Simulation summary

| crystal | experiment | method | volume per atom [Å^3/atom] |
|---|---|---|---|
| zinc-blende LiI | LiI (Fm-3m): volume = 27.00 Å³/atom (diffraction) | rSCAN | 33.2 |